{"formula": "Ca2Ni4AgAs3", "sg": "P-4m2", "xc": "DFT (r2SCAN)", "mean atomic volume [Å³ per atom]": 16.4}
{"formula": "Pt3Ni3GeSi2", "sg": "I-4m2", "case": "at 6 GPa", "xc": "DFT (PBEsol)", "mean atomic volume [Å³ per atom]": 13.8}
{"formula": "Na4TeO5", "sg": "I4", "case": "-0.5% biaxial strain parallel to (110)", "xc": "DFT (PBEsol)", "mean atomic volume [Å³ per atom]": 12.8, "observed": "unstrained Na4TeO5 (P-1): volume 11.88 Å³/atom (diffraction)"}
{"formula": "NaAgBaFeV2O8", "sg": "P3m1", "case": "+2% biaxial strain parallel to (0001)", "xc": "PET-OMAD-S (machine-learned potential)", "mean atomic volume [Å³ per atom]": 13.0}
{"formula": "rutile NbO2", "sg": "P42/mnm", "xc": "hybrid DFT (HSE06)", "mean atomic volume [Å³ per atom]": 11.6, "observed": "NbO2 (I41/a): volume 11.69 Å³/atom (diffraction)"}
{"formula": "MoAl3", "sg": "P63/mmc", "xc": "EAM (force field)", "mean atomic volume [Å³ per atom]": 17.2, "observed": "MoAl3 (Cm): volume 15.11 Å³/atom (diffraction)"}
{"formula": "C14N2H6SeS", "sg": "P1", "xc": "r²SCAN+D3(BJ)", "mean atomic volume [Å³ per atom]": 11.4}
{"formula": "NbGeAs", "sg": "P4/nmm", "xc": "LAK", "mean atomic volume [Å³ per atom]": 17.5}
{"formula": "CH3SiNO", "sg": "Pnma", "case": "at 4 GPa", "xc": "HSE06+D3(BJ)", "mean atomic volume [Å³ per atom]": 9.9}
{"formula": "YZnIn", "sg": "P-62m", "xc": "DFT (r2SCAN)", "mean atomic volume [Å³ per atom]": 22.6}
{"formula": "TaCuGa2", "sg": "P4/mmm", "xc": "DFT (r2SCAN)", "mean atomic volume [Å³ per atom]": 14.6}
{"formula": "OsAsSe", "sg": "P21/c", "xc": "DFT (r2SCAN)", "mean atomic volume [Å³ per atom]": 17.9}
{"formula": "Cu3SbSe4", "sg": "I-42m", "case": "uniaxial [001] strain of +1%", "xc": "OFR2", "mean atomic volume [Å³ per atom]": 22.3, "observed": "unstrained Cu3SbSe4 (I-42m): volume 22.59 Å³/atom (diffraction)"}
{"formula": "NiSi", "sg": "Pmmn", "xc": "DFT (r2SCAN)", "mean atomic volume [Å³ per atom]": 11.3, "observed": "NiSi (Pnma): volume 12.15 Å³/atom (diffraction)"}
{"formula": "SrCaMgPAs", "sg": "Cmc21", "case": "+2.4% biaxial strain parallel to (100)", "xc": "PET-OMAD-S+D3(BJ) (machine-learned potential)", "mean atomic volume [Å³ per atom]": 24.7}
{"formula": "SrCaMgAl7", "sg": "P-4m2", "case": "at 6 GPa", "xc": "PET-OMat-S (machine-learned potential)", "mean atomic volume [Å³ per atom]": 20.4}